Simulation summary

Crystal & Space group & System & Method & Remark & Result & expt. \\
\hline
ScIn2AlN4 & - & (010) film, about 8 Å thick (on the ordered crystal's own axes), with Sb for the outermost N & PBE+rVV10L & - & electron affinity (EA) 4.42 eV & - \\
CuBi2 (1 0 1) surface & I4/mcm & 4.4 Å thick film & GGA-PBE & doubtful: it includes the strain energy of another functional's geometry & specific surface energy 0.28 J m-2 & - \\
L12 AlFe3 (1 1 1) surface & - & 6.2 Å thick film & GGA-PBE & - & magnetic moment 1.62 μB/atom & - \\
BiSbTe3 & Cm & nanosheet, 1L nanosheet & PBE+D3(BJ) & - & ionisation energy 5.09 eV & - \\
LaNO4 & I41/amd & (110) surface, 7.5 Å film & GGA-PBE & - & theoretical minimum direct band gap 3.050 eV & - \\
Pt2Ga3 (0001) surface & P-3m1 & 5.2 Å thick film & optB88-vdW & doubtful: it includes the strain energy of another functional's geometry & specific surface energy 1.01 J m-2 & - \\
NbWSe3Te & P3m1 & - & vdW-DF-cx & doubtful & N(E) within ~0.4 eV of EF 0.483 states/eV per atom & - \\
rocksalt barium selenide (1 1 0) surface & - & 9.3 Å thick film & GGA-PBE & - & electron affinity (EA) 2.00 eV & BaSe (cubic, Fm-3m): electron affinity = 0.95 eV (298 K) \\
Ta2O5 (tantalum pentoxide) & Pmmn & (0 1 0) slab, 13.0 Å thick film & HSE06@PBE & - & electron affinity (EA) 4.02 eV & Ta2O5 (phase not stated): electron affinity = 3.2 eV \\
Hf4CN3 & Pm-3m & Hf-site Sn (Sn_{Hf}) (next to 6 N), 1-in-16 replacement & r²SCAN & doubtful & ΔE_sub 6.79 eV & - \\
ZrSnN2Cl2 & C2/m & nanosheet, 1L nanosheet & PBE+D3(BJ) & - & cleaving energy 0.26 J m-2 & - \\
3R-MoS2 & R3m & sheet, 1 layer & SCAN & - & conduction-band effective mass 0.46 m0 & - \\
SiGe & Pmma & (001) surface, 22.2 Å film, hydrogen-capped & LDA & - & ionisation energy 4.62 eV & - \\
HgAs2O6 & P-31m & - & SevenNet-l3i5+D3(BJ) (machine-learned potential) & - & volume per atom 11.8 Å3/atom & volume = 11.28 Å³/atom (293 K, diffraction) \\
GeSiO4 & P21 & neutral O vacancy (site 2 of 4), 24-atom cell & GGA-PBEsol & - & theoretical largest eigenvalue gap in the neighborhood of the Fermi level 3.901 eV; theoretical energy gap between occupied and unoccupied states 3.901 eV & - \\
AlN (aluminum nitride) & - & thin (001)-oriented layer, thickness ~8 Å, In replacing the outermost Al atoms & rSCAN & - & electron affinity (EA) 1.59 eV & - \\
PtPd2Bi3 (11-20) surface & R-3c & 11.2 Å thick film & GGA-PBE & doubtful: it includes the strain energy of another functional's geometry & specific surface energy 0.69 J m-2 & - \\
ordered RuGe0.25Si0.75 & R3 & Ge-site Ga (Ga_{Ge}), 1-in-4 replacement & GGA-PBE & doubtful: it includes the strain energy of another functional's geometry & ΔE_sub -0.05 eV & - \\
FeAsS (iron arsenic sulfide) & P21/c & (0 1 0) slab, 14.0 Å thick film & GGA-PBE & doubtful: it includes the strain energy of another functional's geometry & specific surface energy 1.18 J m-2 & - \\
LuThAl6 & P-6m2 & neutral interstitial He atom (He_{i}), 24 atoms per supercell & r²SCAN & - & maximum host-atom displacement 0.311 Å & - \\
tetragonal tungsten trioxide & P4/ncc & - & GGA-PBEsol & - & E_form -2.20 eV/atom & WO3 (P21/c): formation enthalpy = -201.45 kcal/mol (298 K, yellow form) \\
In2GaAsP2 & Cc & In-site Sn (Sn_{In}) (next to 1 As and 3 P), 8.33% Sn-doped & r²SCAN & - & theoretical largest eigenvalue gap in the neighborhood of the Fermi level 0.782 eV; theoretical energy gap between occupied and unoccupied states 0.000 eV & - \\
TiAl4 (11-20) surface & R-3m & 5.9 Å thick film & GGA-PBEsol & doubtful & N(E) within ~0.2 eV of EF 0.720 states/eV per atom & - \\
TiNbRu2 (1 1 0) surface & P4/mmm & 8.6 Å thick film & revPBE & doubtful & N(E) within ~0.2 eV of EF 0.766 states/eV per atom & - \\
BaCuGaP2 & I-4m2 & Cd substituting for Ga, 1 in 5 & GGA-PBE & doubtful & N(E) within ~0.4 eV of EF 0.204 states/eV per atom & - \\
ZrOsP & P-62m & Zr-site Ta (Ta_{Zr}), 11.1% Ta-doped & r²SCAN & - & N(E) within ~0.4 eV of EF 0.351 states/eV per atom & - \\
Ge5SiP6 & Cm & - & PET-OMat-S+D3(BJ) (machine-learned potential) & - & G_VRH 37.07 GPa; VRH Young's modulus 87.50 GPa & - \\
GeSi5C6 & P3m1 & neutral C vacancy (V_{C}) (site 1 of 6), 48 atoms per supercell & r²SCAN & - & mean radial displacement of the defect's first coordination shell (positive outward) 0.001 Å; maximum host-atom displacement 0.076 Å & - \\
Al3GaAs4 & Pm-3m & - & GGA-PBE & - & volume per atom 19.0 Å3/atom & - \\
ordered Sn0.5Ge0.5CrTe3 & - & nanosheet & revTPSS & - & magnetic moment 0.60 μB/atom & - \\
ordered Cs0.5Rb0.5H (11-20) surface & R-3m & 6.6 Å thick film & GGA-PBE & - & electron affinity (EA) 1.15 eV & - \\
Li2MgMn3O8 & R-3m & neutral interstitial H atom (H_{i}), 28 atoms per supercell & GGA-PBE & - & maximum host-atom displacement 0.968 Å & - \\